{"formula": "Gd4Te7", "sg": "P2, #3", "xc": "DFT (r2SCAN)", "shear modulus G [GPa]": 29, "elastic modulus [GPa]": 74}
{"formula": "calcite CaCO3", "xc": "r2SCAN+rVV10", "ε_STH − ε_VBM [eV]": 2.07, "self-trapping energy of the hole polaron [eV]": 0.89}
{"formula": "Fe64NiSi63", "sg": "Pm-3m", "xc": "DFT (r2SCAN)", "enthalpy of formation [eV atom⁻¹]": -0.27}
{"formula": "Ti4CN3", "sg": "Pm-3m, #221", "xc": "DFT (r2SCAN)", "cell volume per atom [Å³/atom]": 9.6}
{"formula": "ordered In0.5Ga0.5N", "sg": "Pmc2_1, #26", "case": "C_i defect", "xc": "DFT (r2SCAN)", "lattice volume expansion due to a single carbon interstitial [Å^3]": 14.3, "net spin moment change of the simulation cell after inserting one carbon atom [μB]": 1.93}
{"formula": "TiLaSbO6", "sg": "P312, #149", "xc": "DFT (r2SCAN)", "separation between the self-trapped electron level and the bottom of the conduction band [eV]": 1.24, "self-trapping energy EST for electrons [eV]": 0.33, "EST (electron localised on a metal or metalloid) [eV]": 0.33}
{"formula": "MnMg3Te4", "sg": "P-4m2, #115", "xc": "r2SCAN+rVV10", "enthalpy of formation [eV atom⁻¹]": -0.90}
{"formula": "ordered In0.2Ga0.8Sb", "sg": "R3m, #160", "case": "Cd_Ga defect", "xc": "the study of a defect (r2SCAN+rVV10, against HSE06's band edges)", "E_f(defect) at EF = (EV + EC)/2 for the most favorable chemical potentials [eV]": 0.12}
{"formula": "InAuCa", "sg": "Pnma, #62", "xc": "DFT (r2SCAN)", "cell volume per atom [Å³/atom]": 23.9, "experimental value": "volume = 23.72 Å³/atom (diffraction)"}
{"formula": "Zn2PdBa3", "sg": "C2/m, #12", "xc": "DFT (r2SCAN)", "net magnetic moment μ [μB per atom]": 0.00}
{"formula": "CrMgO4(010)", "sg": "C2/m, #12", "case": "spin polarisation off", "xc": "DFT (r2SCAN)", "surface energy per unit area [J/m2]": 0.50}
{"formula": "AlNi7S16", "sg": "R-3, #148", "xc": "DFT (r2SCAN)", "bulk modulus K [GPa]": 93}